Ta4VW5 (P4/mmm)
functional: DFT-HSE06
density of electronic states g(E) within roughly 0.2 eV on either side of the Fermi level: 0.643 states/eV per atom

MgGa6Al (P4/mmm), pressure: 10 GPa
functional: r2SCAN+rVV10
average volume per atom: 15.3 Å3/atom

KCaTa2O6 (Fm-3m)
functional: DFT-PBEsol
calculated energy band gap: 0.00 eV

BaYNaTe3 (Cmcm)
functional: TASK
calculated smallest valence-to-conduction band gap at the same k-point: 2.194 eV

cadmium hafnate (R32), R3 chemical order, 12% hetero-pairs
functional: DFT (LDA)
remark: doubtful: it includes the strain energy of another functional's geometry
ΔEf: -2.69 eV/atom

CaCoNiGe2 (I-4m2), (001)-plane biaxial strain: -3%, cell clamped out of plane
functional: DFT-HSE06
calculated energy band gap: 0.00 eV

Ga2AlAs3 (Cmc2_1), -1.5% strain applied along the [100] axis
functional: DFT-PBEsol
E_strain: 1.838 meV atom⁻¹
applied uniaxial stress (σ > 0 for tension): -1.696 GPa

Mn2CoPb (F-43m)
functional: DFT-PBEsol
lowest zone-center optical phonon frequency (negative if imaginary): 150.4 cm-1

Li3NbS2Se2 (Cmm2), (100)-plane biaxial strain: +1.6%, cell clamped out of plane
functional: DFT-r2SCAN
E_strain: 0.980 meV atom⁻¹
mean in-plane stress σ∥ (positive = tensile): 0.417 GPa

cubic Laves phase NbCo2
functional: TM
remark: doubtful: the average over energy may be far from the value at the Fermi level itself, and can even change the other way
density of electronic states g(E) within roughly 0.2 eV on either side of the Fermi level: 1.542 states/eV per atom

Ir7Al3 (C2/m)
functional: DFT (LDA)
density of electronic states g(E) within roughly 0.2 eV on either side of the Fermi level: 0.555 states/eV per atom

MgZnSe2 (P-6m2)
functional: DFT-PBEsol
ΔEf: -0.81 eV/atom

V2WFe (Fm-3m)
functional: MACE-MPA-0 (machine-learned potential)
ΔEf: -0.06 eV/atom

W2Mo8AlNi (P-1)
functional: r2SCAN+rVV10
density of electronic states g(E) within roughly 0.4 eV on either side of the Fermi level: 0.784 states/eV per atom

In4AlP3Sb2 (Imm2), on the lattice of Ga4AlP3Sb2
functional: DFT-PBEsol
average electron effective mass: 0.34 m_e

CdBe4S3Te2 (Imm2)
functional: DFT-r2SCAN
hole eff. mass (directional harmonic avg.): 0.456 m_e

MoFe2B4 (Immm), under biaxial strain of -1% in the (001) plane
functional: DFT-r2SCAN
net spin moment: 0.33 μ_B/atom

NbMoNi2Co4 (Cmmm)
functional: DFT-PBEsol
ΔEf: -0.15 eV/atom

nitrogen (P6_3/mmc)
functional: vdW-DF-cx
average volume per atom: 21.1 Å3/atom

FeNi2Ga (P4/mmm)
functional: DFT-HSE06
density of electronic states g(E) within roughly 0.2 eV on either side of the Fermi level: 0.235 states/eV per atom
spin polarization near EF: 8.24 %
maximum spin magnetic moment on a single atom: 3.200 μ_B

Li2Ta2SeTe3 (P3m1), at 1 GPa
functional: DFT-PBEsol
average electron effective mass: 0.41 m_e

Al7P2AsSb4 (R3m)
functional: DFT-r2SCAN
average volume per atom: 25.8 Å3/atom

La2Al3LuO9 (P3m1)
functional: HSEsol
calculated energy band gap: 3.89 eV

zirconium molybdate (C2/m), +0.8% strain applied along the [001] axis
functional: RS-DDH
calculated energy band gap: 4.86 eV

CrTi2HfC2N2 (Cm), Cm order with 42% unlike pairs
functional: MS1
density of electronic states g(E) within roughly 0.4 eV on either side of the Fermi level: 0.197 states/eV per atom
spin polarization near EF: -36.83 %
maximum spin magnetic moment on a single atom: 2.545 μ_B

Sc2Rh4TlAl (P4/mmm)
functional: DFT-r2SCAN
lattice constant a: 4.438 angstrom
cell length c: 6.413 angstrom
calculated density: 9.637 g/cc
mean nearest-neighbour distance: 2.708 angstrom

Hf4Ru5Zn (P4/mmm), pressure: 15 GPa
functional: DFT-r2SCAN
density of electronic states g(E) within roughly 0.2 eV on either side of the Fermi level: 0.305 states/eV per atom

hexagonal vanadium diboride, (0001)-plane biaxial strain: -2.4%, cell clamped out of plane
functional: PET-OMat-S (machine-learned potential)
E_strain: 22.84 meV atom⁻¹
mean in-plane stress σ∥ (positive = tensile): -20.44 GPa

TiNbRu3Al3 (Pmm2)
functional: DFT-HSE06
calculated energy band gap: 0.00 eV

Si2CN4 (Aea2)
functional: WC
average electron effective mass: 0.93 m_e

InTe (Fm-3m)
functional: rMGGAC
calculated energy band gap: 0.00 eV
measured: InTe (I4/mcm): band gap 0.22 eV (polycrystal, optical absorption)

Rb3CrO8 (I-42m)
functional: DFT-r2SCAN
ΔEf: -1.27 eV/atom